formula & space group & system & measured & method & remark & result \\
\hline
SiGe5N8 & Pm & neutral N vacancy (site 4 of 8), 28-atom cell & - & GGA-PBE & doubtful & theoretical largest gap near E$_F$ 0.508 eV \\
Cd3S2Se & P3m1 & - & - & GGA-PBEsol & - & theoretical largest gap near E$_F$ 0.636 eV; theoretical energy gap between occupied and unoccupied states 0.636 eV \\
CdPtF$_6$ & R-3 & In on the Cd site (InCd), substitution level 1/4 & - & GGA-PBEsol & - & theoretical largest gap near E$_F$ 1.228 eV; theoretical energy gap between occupied and unoccupied states 0.000 eV \\
In$_3$GaSe$_3$S & - & Pb on the In site (PbIn) (next to 1 In and 3 Se) in a sheet, dopant: Pb, 16.7% & - & DFT-LDA & - & theoretical largest gap near E$_F$ 0.545 eV; theoretical energy gap between occupied and unoccupied states 0.000 eV \\
alpha-gallium trifluoride & - & - & band gap = 9.8 eV & GGA-PBE & - & theoretical largest gap near E$_F$ 4.710 eV; theoretical energy gap between occupied and unoccupied states 4.710 eV \\
fluorite zirconium dioxide & - & neutral H interstitial (H$_\text{i}$), periodic cell with 24 atoms & undoped ZrO2 (cubic fluorite, Fm-3m): band gap = 5.8 eV (indirect) & HSE06@PBE & - & theoretical largest gap near E$_F$ 2.938 eV; theoretical energy gap between occupied and unoccupied states 2.938 eV; cell spin magnetic moment 1 μB; maximum local spin moment 0.214 μB \\
Ca$_2$ZnN$_2$ & I4/mmm & neutral Zn on the Ca site (ZnCa), periodic cell with 25 atoms & undoped Ca2ZnN2 (crystalline Ca2ZnN2, I4/mmm): band gap = 1.6 eV (powder) & HSE06@PBE & - & theoretical largest gap near E$_F$ 1.625 eV; theoretical energy gap between occupied and unoccupied states 1.625 eV \\
MgZnO2 & Pmc21 & - & Mg0.5Zn0.5O (alloy): band gap = 4.5 eV (film) & HSEsol & - & theoretical largest gap near E$_F$ 3.744 eV; theoretical energy gap between occupied and unoccupied states 3.744 eV \\
Sc3Al2N5 & C2/m & Y substituting for Sc (site 2 of 2), 1 in 9 & - & HSEsol & - & theoretical largest gap near E$_F$ 1.602 eV; theoretical energy gap between occupied and unoccupied states 1.602 eV \\
AgTePS & Cc & - & - & GGA-PBE & - & theoretical largest gap near E$_F$ 0.371 eV; theoretical energy gap between occupied and unoccupied states 0.371 eV \\
wurtzite CdS & P63mc & neutral S vacancy, 36-atom cell & undoped CdS (P63mc): band gap = 2.4 eV (295 K) & HSE & - & theoretical largest gap near E$_F$ 2.610 eV; theoretical energy gap between occupied and unoccupied states 2.610 eV \\
In$_4$AlP$_5$ & Cm & - & Al0.2In0.8P (P63mc): band gap = 1.8 eV (nanostructure, 300 K, broad cathodoluminescence peak assigned to the shell) & GGA-PBE & - & theoretical largest gap near E$_F$ 0.989 eV; theoretical energy gap between occupied and unoccupied states 0.989 eV \\